Computed values

## rutile TiO2 with 1 Ti replaced by Mg and 1 oxygen vacancy in a supercell of 8 formula units, (110) film, +2% biaxial misfit strain, most stable of the configurations tested, P1 phase, ideal rutile frame with a ≤ b
LDA results
remark: not checked against measurements; for one orientation of the dopants
a-axis lattice constant: 4.576 Å
b-axis lattice constant: 4.591 Å
unit cell parameter c: 3.011 Å
volume per formula unit: 31.63 Å3
largest departure of a unit-cell angle from 90°: 0.3 degrees

## pyrite-type RhSe2 (Pa-3, cubic)
r2SCAN results
cell parameter a: 6.050 Å
lab value: a = 5.982 Å (diffraction)

## AlN (wurtzite), Si content 18.8% of cation sites, compensating cation vacancies 6.25% of cation sites, no applied stress, one SQS realization with cell contents Al36Si9N48
PBEsol results
remark: not checked against measurements
a-axis lattice constant: 3.085 Å
c lattice parameter: 4.951 Å

## sphalerite-structure AlN:(Ca,Zr) with 25 at.% Ca and 25 at.% Zr relative to all cations, no applied stress, one SQS realization with cell contents Al24Ca12Zr12N48
LDA results
remark: not checked against measurements
a-axis lattice constant: 4.684 Å

## polar orthorhombic HfO2 (space group 29) with cation-site Ca at 6.25% and compensating O vacancies on 3.12% of the O sublattice, (001) film, in-plane biaxial strain +2%, a single quasi-random Hf30Ca2O62 configuration
PBEsol results
remark: not checked against measurements
a-axis lattice constant: 5.343 Å
b lattice parameter: 5.122 Å
c lattice parameter: 5.022 Å

## Al8Mo3 (C2/m, monoclinic)
r2SCAN results
remark: it has a gap in HSE06, so may be no metal
cell parameter a: 9.175 Å
b lattice parameter: 3.6323 Å
unit-cell parameter c: 10.0286 Å

## wz-AlN with La on 8.33% of all cation sites, ordered into alternate cation layers along c, Al44La4N48 periodic cell, no epitaxial constraint, relaxed lattice
LDA results
remark: not checked against measurements
a-axis lattice constant: 3.156 Å
c lattice parameter: 5.057 Å

## Sn-doped rutile TiO2 (1 Sn replacing Ti in 8 formula units), 0% biaxially strained (001) layer, C2/m symmetry, axes in the ideal rutile setting, a ≤ b
LDA results
remark: not checked against measurements
a-axis lattice constant: 4.577 Å
b-axis lattice constant: 4.577 Å
unit cell parameter c: 2.953 Å
volume per formula unit: 30.93 Å3

## polar orthorhombic (Pca21) HfO2 with Al on 6.25% of the cation sites and compensating vacancies on 1.56% of the O sites, (111) film at -1% biaxial strain, one quasi-random Hf30Al2O63 cell
LDA results
remark: not checked against measurements
a-axis lattice constant: 5.144 Å
b lattice parameter: 4.951 Å
c lattice parameter: 4.961 Å

## polar o-HfO2 with 12.5% of the cations replaced by Ce, (111) film, in-plane biaxial strain -2%, a single quasi-random Hf28Ce4O64 configuration
PBEsol results
remark: not checked against measurements
a-axis lattice constant: 5.215 Å
b lattice parameter: 5.042 Å
c lattice parameter: 5.083 Å

## periodic stack of TiO2 and SiO2 (100) layers sharing one rutile lattice, 2 and 2 cation planes in turn, stress-free, space group Pmn21, the ideal rutile cell's axes
PBEsol results
remark: not checked against measurements
a-axis lattice constant: 4.445 Å
b-axis lattice constant: 4.375 Å
unit cell parameter c: 2.805 Å
volume per formula unit: 27.28 Å3

## GaN (wurtzite), Gd content 33.3% of cation sites, (0001) film, in-plane biaxial strain +3%, a single quasi-random Ga32Gd16N48 configuration
r2SCAN results
remark: not checked against measurements
a-axis lattice constant: 3.515 Å
c lattice parameter: 5.214 Å